Simulation summary

* Pd1 Pt1 Te3 (#166): r2SCAN, from the Fermi surface ⟨ħω_p⟩ 3.62 eV
* iridium ditelluride (#164): r2SCAN, from the Fermi surface ⟨ħω_p⟩ 5.06 eV [experiment: plasma energy = 4.84 eV (single crystal, in the basal plane, 300 K, reflectance)]
* Co1 Ta1 Te5 (#63): r2SCAN+rVV10, from the Fermi surface ⟨ħω_p⟩ 2.85 eV
* HfZrC2 (P4/mmm): r2SCAN, from the Fermi surface ⟨ħω_p⟩ 3.21 eV
* C1 Ti2 Tl1 (#194): r2SCAN, from the Fermi surface ⟨ħω_p⟩ 3.56 eV
* Y2AgHg (Fm-3m): r2SCAN, from the Fermi surface ⟨ħω_p⟩ 4.38 eV
* Rh1 Ru1 Sc2 (#225): r2SCAN, from the Fermi surface ⟨ħω_p⟩ 6.46 eV
* C1 N1 Zr2 (#166): r2SCAN, from the Fermi surface ⟨ħω_p⟩ 6.05 eV